formula; symmetry; case; measured; functional; remark; result
antifluorite Na2Se; -; -; volume = 26.31 Å³/atom (diffraction); DFT-PBEsol; -; cell volume per atom 26.0 Å3/atom
anatase TiO2; I41/amd; -; highest zone-centre phonon = 639 cm⁻¹ (anatase, powder, Raman); DFT-PBEsol; without LO-TO splitting; maximum zone-center phonon frequency (no LO-TO splitting) 622 1/cm
InBN2; P-4m2; -; -; DFT-PBE; -; "mh* (harmonic average over directions) 0.281 m_e; arithmetic mean of the Voigt and Reuss shear moduli 110.0 GPa; aggregate Young's modulus Y (VRH) 280.1 GPa; C11 375.3 GPa; C12 69.84 GPa"
B1 HfC; -; -; a = 4.64 Å (powder, X-ray diffraction), density = 12.7 g/cm³ (ceramic, 298 K); DFT-PBEsol; -; "lattice parameter along the a axis 4.609 Å; ρ_calc 12.92 g/cm³; average nearest-neighbor distance 2.305 Å; avg. distance from C to its 6 NNs 2.305 Å"
TaW2N3; P-62m; -; -; AM05; -; cell volume per atom 10.2 Å3/atom
wurtzite BeTe; P6_3mc; -; -; DFT-PBEsol; -; Debye temperature (elastic) 331.4 K
rock-salt TiC; Fm-3m; (001) biaxial strain, ε = -0.8%; -; DFT-PBEsol; -; "N(E) within ~0.2 eV of EF 0.148 states/eV per atom; direction-averaged Drude plasma frequency 3.628 eV; in-plane Drude plasma frequency 3.629 eV; ħω_p,c 3.627 eV; ρ0λ averaged over transport directions 22.98 10⁻¹⁶ Ω m²; product of resistivity and electron mean free path in the ab plane 23.18 10⁻¹⁶ Ω m²"
cubic SrF2; Fm-3m; (001) biaxial strain, ε = -2.4%; -; DFT-PBEsol; -; calculated E_gap 6.89 eV
zinc-blende BeSe; -; P = 8 GPa; BeSe (zinc blende (B3), F-43m) at ambient pressure: bulk modulus = 92.2 GPa (powder, 300 K); DFT (LDA); -; compression modulus 114 GPa
ordered Mg0.5Zn0.5O; P3m1; [0001] axis strained uniaxially by +3%; Mg0.5Zn0.5O (alloy): band gap = 4.5 eV (film, metastable solid solution); DFT-r2SCAN; -; calculated E_gap 2.24 eV
IrAgNiAl3; P4mm; -; -; DFT-PBEsol; -; cell volume per atom 13.7 Å3/atom
2H-LiNbS2; P63/mmc; at 3 GPa; LiNbS2 (P63/mmc) at ambient pressure: a = 3.331, c = 12.9 Å (diffraction); DFT-PBEsol; -; "lattice parameter along the a axis 3.301 Å; unit-cell parameter c 12.60 Å; ρ_calc 4.580 g/cm³; average nearest-neighbor distance 2.469 Å; minimum distance from Nb to its nearest neighbors 2.466 Å; largest Nb–ligand distance in the first coordination shell 2.466 Å"
CsCl-type LaCd; Pm-3m; -; -; DFT (LDA); without LO-TO splitting; maximum zone-center phonon frequency (no LO-TO splitting) 106 1/cm
bcc Ta; -; -; volume = 18.06 Å³/atom (diffraction); DFT-PBE; -; cell volume per atom 18.3 Å3/atom
L11 PtCu; -; -; -; PET-OMAD-S (machine-learned potential); -; cell volume per atom 13.4 Å3/atom
ordered Ge0.5Si0.5C; R3m; -; -; MS2; -; calculated E_gap 0.61 eV
ScAlN2; R-3m; -; -; DFT-PBE; -; mh* (harmonic average over directions) 0.484 m_e
LiAlO2; I41/amd; -; LiAlO2 (P41212): volume = 10.52 Å³/atom (diffraction); DFT-PBEsol; -; cell volume per atom 7.8 Å3/atom
A15 Nb3Sn; Pm-3n; -; volume = 18.49 Å³/atom (diffraction); revPBE; -; cell volume per atom 19.2 Å3/atom
PdAg; P4/mmm; in the PdZn lattice; -; rVV10; doubtful; N(E) within ~0.2 eV of EF 0.535 states/eV per atom
TaO; Pm-3m; -; -; PET-OMAD-S (machine-learned potential); -; compression modulus 269 GPa
AgMo3; P4/mmm; -; -; LAK; doubtful: it includes the strain energy of another functional's geometry; E_f 0.60 eV atom⁻¹
MoRu2; I4/mmm; -; -; DFT-r2SCAN; -; "N(E) within ~0.2 eV of EF 1.231 states/eV per atom; ⟨vF⟩ 4.412 10⁵ m/s; direction-averaged Drude plasma frequency 7.755 eV; in-plane Drude plasma frequency 8.172 eV; ħω_p,c 6.843 eV; ρ0λ averaged over transport directions 4.495 10⁻¹⁶ Ω m²"
B3N2As; I-4m2; -; -; DFT-PBEsol; -; compression modulus 255 GPa